Simulation summary

crystal  space group  functional  V/N [Å³ per atom]  expt.
Ga4LaNaS8  Fddd, No. 70  DFT-r2SCAN  22.8  -
VAg3S4  Pmn2_1, No. 31  DFT-r2SCAN  22.1  -
Li6TiI8  R-3m  r2SCAN+U+rVV10  28.2  -
Ir3RuNb2  Cmmm, No. 65  DFT-r2SCAN  15.1  -
AuSbTe  P3m1, No. 156  r2SCAN+rVV10  25.2  -
Hf3Pt12Al  P4/mmm  DFT-r2SCAN  15.8  -
Zn2Au3Cu4  P-1, No. 2  DFT-r2SCAN  14.1  -
ordered Ta0.25Nb0.75W0.5Mo1.5  Immm, No. 71  DFT-r2SCAN  16.4  -
AuMg2Sr  Cmcm, No. 63  DFT-r2SCAN  26.2  -
AuBiSrTe3  P2_1/m, No. 11  r2SCAN+rVV10  32.0  -
zeolite Li-ABW (LiAlSiO4·H2O)  -  DFT-r2SCAN  10.5  volume 10.55 Å³/atom (diffraction)
MnPb2CsBr8  P-1, No. 2  r2SCAN+U+rVV10  33.0  -
AlZn8Pt6  R-3, No. 148  DFT-r2SCAN  16.0  -
PtNi4Fe  Cmmm, No. 65  DFT-r2SCAN  11.7  -
InMg2Sc  Amm2, No. 38  DFT-r2SCAN  22.3  -
La3Mn4CmO12  Pm, No. 6  r2SCAN+U  12.2  -